We ran GGA-PBE on InAlPAs (space group Pmm2) ((001) biaxial strain, ε = -1.2%) and found that its theoretical band gap is 0.9 eV.
We ran CHGNet 0.3.0 (machine-learned potential) on Y3TaO7 (space group C222_1) (under uniaxial strain of +2% in the [010] direction) and found that its volume is 14 Å³/atom. When unstrained Y3TaO7 (C2221) is measured, the volume is 13.17 Å³/atom (diffraction).
When TiVO4 (space group P-42_1m) (under uniaxial strain of +2% in the [110] direction) is calculated with revPBE, the net moment is 0.2 μB/atom.
We ran HSE on Ru2WVO8 (space group Cmmm) (using the Hf2WVO8 cell parameters) (remark: doubtful) and found that its net moment is 0.1 μB/atom.
When Sn3Ge3Si4 (space group Imm2) is calculated with GGA-PBE, the lattice constant a is 4.142 Å, the lattice constant b is 4.172 Å, the lattice constant c is 29.76 Å, the density is 4.433 g/cm³ and the mean distance to the nearest neighbour is 2.512 Å.
We ran AM05 on ordered Ga0.2Al0.8Sb (space group I-4) and found that its theoretical smallest direct gap is 1.020 eV. In the lab, Ga0.2Al0.8Sb (alloy, F-43m) shows a band gap of 1.49 eV (300 K, cast ingot, p-type 8.6e17 to 2.8e18 cm-3, optical).
When ZnAl2Se4 (space group Aem2) is calculated with GGA-PBE, the energy relative to the I-4 order is 14.47 meV/atom.
We ran PBE+D3(BJ) on WNbSe4 (space group P-3m1) and found that its energy of formation is -0.7 eV/atom.
When Sr3HfTi2O9 (space group Cmmm) ((001) biaxial strain, ε = +2%) is calculated with GGA-PBEsol, the lattice constant a is 5.708 Å, the lattice constant b is 17.13 Å, the lattice constant c is 3.945 Å, the density is 5.865 g/cm³, the mean distance to the nearest neighbour is 2.122 Å and the shortest distance from O to its first shell of neighbours is 1.959 Å.
We ran SevenNet-l3i5 (machine-learned potential) on Li2SrTa2O7 (space group I4/mmm) (-1.2% biaxial strain in the (001) plane) and found that its energy relative to the unstrained cell is 3.853 meV/atom and its mean in-plane stress, positive in tension is -4.224 GPa.
When ordered Ga0.25Al0.75N (space group P-43m) ((001) biaxial strain, ε = -1%) is calculated with GW (G0W0 from PBE), the theoretical band gap is 4.7 eV. Experimentally, Ga0.25Al0.75N (alloy, wurtzite, P63mc) has a band gap of 5.25 eV (film, 300 K, deep-UV photoluminescence).
When Cu2TaNbO6 (space group R-3) is calculated with PW91, the hole mass (harmonic mean over directions) is 2.817 m_e.
When pyrochlore Gd2Sn2O7 ((001) biaxial strain, ε = -1.5%) is calculated with rigid-ion Morse (force field), the volume is 13 Å³/atom.
We ran PET-OMat-S (machine-learned potential) on TiWCo4 (space group F-43m) and found that its volume is 12 Å³/atom.
We ran GGA-PBEsol on ordered Sn0.25Si0.25Ge0.5 (space group R3m) and found that its volume is 25 Å³/atom.
When Pt5Ni3 (space group Cmm2) (-1% biaxial strain in the (100) plane) is calculated with MEAM (force field), the energy relative to the unstrained cell is 2.826 meV/atom and the mean in-plane stress, positive in tension is -3.335 GPa.
When Pb2HfTiO6 (space group Pmm2) ((100) biaxial strain, ε = +0.5%) is calculated with SevenNet-0+D3(BJ) (machine-learned potential), the volume is 14 Å³/atom.
When Ru2VN3 (space group P-6) is calculated with GGA-PBEsol, the theoretical band gap is 0.0 eV.
When an ultrathin sheet of GeBiSbTe4 (isotropic in-plane strain of +4.8%) is calculated with RPBE (remark: doubtful), the work function is 5.5 eV.
When Cs2SnPbCl3Br3 (space group Pm) (at 3 GPa) is calculated with LAK, the theoretical smallest direct gap is 1.561 eV.
We ran SevenNet-0 (machine-learned potential) on Sr2HfNbO6 (space group P4/mmm) and found that its volume is 14 Å³/atom.
When La2RuAlO6 (space group R-3) (under uniaxial strain of -1% in the [0001] direction) is calculated with GGA-PBEsol, the density of states within about 0.2 eV of the Fermi level is 0.446 states/eV per atom, the spin polarisation near the Fermi level is -88.37 %, the largest spin moment on one atom is 0.545 μB, the energy relative to the unstrained cell is 0.679 meV/atom and the uniaxial stress, positive in tension is -1.846 GPa.
We ran LDA on rutile HfO2 ((001) biaxial strain, ε = +1.6%) and found that its theoretical band gap is 3.8 eV. As measured, unstrained HfO2 (phase not stated) has a band gap of 5.65 eV (300 K).
We ran GGA-PBE on RhIrO4 (space group Cmmm) ((100) biaxial strain, ε = +1%) and found that its theoretical band gap is 0.0 eV.
When LaLi (space group Pm-3m) is calculated with LDA, the volume is 26 Å³/atom.
We ran PET-MAD-S 1.6 (machine-learned potential) on La2Pd2Cd (space group P4/mbm) (remark: without LO-TO splitting) and found that its top optical phonon is 128 cm-1.
When ordered Ta0.5Nb0.5N (space group Imm2) is calculated with rVV10, the volume is 11 Å³/atom.
We ran MACE-MPA-0 (machine-learned potential) on SnGeSi2O8 (space group C2) ((100) biaxial strain, ε = +1.2%) and found that its energy relative to the unstrained cell is 0.633 meV/atom and its mean in-plane stress, positive in tension is 0.515 GPa.
When Sc2GaN3 (space group I4/mmm) (under uniaxial strain of -3.6% in the [001] direction) is calculated with GGA-PBEsol, the lowest optical phonon at the zone centre (negative if imaginary) is -88.66 cm⁻¹.
We ran TPSS on InAs (space group C2/m) and found that its volume is 23 Å³/atom. In the lab, InAs (F-43m) shows a volume of 27.79 Å³/atom (diffraction).
When rhombohedral NiF3 (space group R-3c) is calculated with WC, the net moment is 0.3 μB/atom.
When In2NAs (space group Pm) is calculated with PW91, the density of states within about 0.4 eV of the Fermi level is 0.120 states/eV per atom.